DFT results

| crystal | symmetry | case | experiment | method | result |
|---|---|---|---|---|---|
| CoAl₃ | Pm3̄m, No. 221 | uniaxial strain ∥ [111]: +3% | - | AM05 | lowest ω_opt(Γ) (< 0 if imaginary) 112.9 cm-1 |
| AgAl | P6̄m2, No. 187 | +2.4% strain along [0001], no Poisson relaxation | - | GGA-PBE | lowest ω_opt(Γ) (< 0 if imaginary) 113.2 cm-1 |
| K₂Na₂PBr | P4mm, No. 99 | - | - | GGA-PBE | lowest ω_opt(Γ) (< 0 if imaginary) 45.52 cm-1 |
| Al₂O₃ | R3m, No. 160 | uniaxial strain ∥ [0001]: +1.2% | - | rigid-ion Morse (force field) | lowest ω_opt(Γ) (< 0 if imaginary) 164.7 cm-1 |
| Sr₂BiTaO₆ | Pmm2, No. 25 | - | - | rVV10 | lowest ω_opt(Γ) (< 0 if imaginary) -60.83 cm-1 |
| monoclinic In₂Ge₂O₇ | - | - | - | PET-OMat-S (machine-learned potential) | lowest ω_opt(Γ) (< 0 if imaginary) 22.37 cm-1 |
| LiH | Fm-3m | +1.5% uniaxial strain along [110] | - | r2SCAN meta-GGA | lowest ω_opt(Γ) (< 0 if imaginary) 571.8 cm-1 |
| Pt₅PdGe₂Si | Pm, No. 6 | - | - | MACE-MPA-0 (machine-learned potential) | lowest ω_opt(Γ) (< 0 if imaginary) -30.69 cm-1 |
| Ca₂TiRuO₆ | I4/m, No. 87 | - | - | MACE-MPA-0 (machine-learned potential) | lowest ω_opt(Γ) (< 0 if imaginary) -111.0 cm-1 |
| ZrSnS₄ | P2/m, No. 10 | - | - | PET-MAD-S 1.6+D3(BJ) (machine-learned potential) | lowest ω_opt(Γ) (< 0 if imaginary) 61.37 cm-1 |
| CuPt-ordered InGaP2 | R3m | +2% biaxial strain in the (0001) plane, other dimensions held | - | GGA-PBE | lowest ω_opt(Γ) (< 0 if imaginary) 65.72 cm-1 |
| MgZnSe₂ | Cm, No. 8 | - | - | GGA-PBEsol | lowest ω_opt(Γ) (< 0 if imaginary) 48.86 cm-1 |
| KBe₂BO₃F₂ | R32, No. 155 | starting from the C2 structure | refractive index = 1.401 (single crystal, at 589.3 nm, along c), size of the birefringence = 0.088 (at 400 nm, optically negative) | GGA-PBEsol | lowest ω_opt(Γ) (< 0 if imaginary) 78.36 cm-1; average ε_∞ 2.221; zero-frequency electronic refractive index (directional average) 1.490; Δn (n_e − n_o) -0.092 |
| CdZnSe₂ | P3m1, No. 156 | under an applied pressure of 4 GPa | - | r2SCAN meta-GGA | lowest ω_opt(Γ) (< 0 if imaginary) 34.53 cm-1 |
| Sc₂Fe₃Ga | P6₃/mmc, No. 194 | - | - | PET-OMat-S (machine-learned potential) | lowest ω_opt(Γ) (< 0 if imaginary) 105.4 cm-1 |
| Hf₂SSe₃ | P3m1, No. 156 | - | - | PET-MAD-S 1.6+D3(BJ) (machine-learned potential) | lowest ω_opt(Γ) (< 0 if imaginary) 18.91 cm-1 |